Simulation summary

r²SCAN run on IrCu4Zn (Cmmm) finished: formation enthalpy = -0.04 eV per atom
golden rule with model ε(q) on k·p from HSE with spin-orbit coupling, exact exchange interpolated by composition run on −1.5%-strained InAs finished: log10 of the direct hhe Auger coefficient = -27.70 cm⁶/s
r2SCAN+rVV10 run on BPS4 (boron thiophosphate) (I-4, #82) finished: cell volume per atom = 18.7 Å3/atom [observed: BPS4 (I222): volume 22.15 Å³/atom (diffraction)]
r2SCAN+rVV10 run on Ba2PI (R-3m) finished: theoretical density = 4.49 g/cm3, E_compound − E_competing phases = -84 meV per atom, cohesive energy per atom = 4.06 eV per atom [observed: density 4.48 g/cm³ (anti-α-NaFeO2 type)]
ΔSCF r2SCAN run on NV (charge state −1, cap = Sn) in zinc-blende SiC with strain components (−2%, −2%, +2%) finished: zero-phonon line = 1.205 eV
r²SCAN run on Ir7Al (P4/mmm, #123) finished: theoretical density = 20.22 g/cm3, E_compound − E_competing phases = 72 meV per atom, cohesive energy per atom = 6.87 eV per atom, electronic density of states at the Fermi level N(EF) = 0.75 per eV per atom
r²SCAN run on Mn3TlC (Pm-3m) finished: theoretical density = 8.79 g/cm3, E_compound − E_competing phases = 79 meV per atom, cohesive energy per atom = 3.86 eV per atom, electronic density of states at the Fermi level N(EF) = 0.30 per eV per atom
r²SCAN run on Pd3Te2 (R32), (10-11) surface finished: surface energy γ = 0.55 J m-2
r²SCAN run on CsPaO3 (C2/m, #12) finished: net magnetization = 0.00 Bohr magnetons per atom
r2SCAN run on SnS–SnSe alloy (10% SnSe) with lithium and germanium doping levels of 10^18.55 and 10^20.7 cm⁻³, respectively, grown at 400 °C (anion share 1, hydrogen pressure 10^−1.5 bar) and post-annealed at 400 °C (remark: hydrogen from H2 or its compound with the anion, whichever gives it the lower chemical potential; an upper limit) finished: decimal logarithm of the compensation charge density in cm⁻³ = 12
r²SCAN run on Mg10Pd9Au2(10-10) surface (P-3, #147), alternative termination finished: surface energy γ = 1.23 J m-2
r²SCAN run on MgAu3(30-31) surface (P63/mmc, #194) finished: workfunction = 4.65 eV
PBEsol run on HfO2: polar orthorhombic HfO2 with 2 Si and 2 H added, and 2 Hf removed, structure 58a71e finished: E − E_initial = -2.48 eV
r²SCAN run on Sr2ZnGe2OSe6 (P-421m) finished: theoretical density = 4.64 g/cm3, E_compound − E_competing phases = -6 meV per atom, cohesive energy per atom = 3.88 eV per atom
r²SCAN run on Ru2VSi (P4/mmm, #123) finished: formation enthalpy = -0.56 eV per atom
r²SCAN run on SrNi2B2 (I4/mmm), (001) surface, no spin finished: surface energy γ = 1.20 J m-2
r²SCAN run on CeNi2B2C (cerium nickel borocarbide) (I4/mmm, #139) finished: cell volume per atom = 11.1 Å3/atom
r2SCAN+rVV10 run on α-thorium disilicide finished: cell volume per atom = 20.4 Å3/atom [observed: volume 20.35 Å³/atom (diffraction)]
HSE run on rhombohedral yttrium oxychloride finished: computed lowest direct bandgap = 6.29 eV
r²SCAN run on PtGa(10-10) surface (P63/mmc, #194) finished: surface energy γ = 1.07 J m-2
r²SCAN run on NdNi2GeSi (I4mm, #107) finished: formation enthalpy = -0.77 eV per atom
PBE run on Ni3Ag on Ni(111) at 0 °C finished: d-band centre (εd) = -1.45 eV, lowest energy of exchange with the subsurface layer = 1.22 eV, E_ads,CO = -1.78 eV, C–O stretching wavenumber of CO adsorbed at a top site = 2003 1/cm
r²SCAN run on TaReO6 (R3) finished: computed energy band gap = 1.87 eV
r²SCAN run on GdPt2In (P63/mmc, #194) (remark: the magnetic order is undecided) finished: net magnetization = 1.80 Bohr magnetons per atom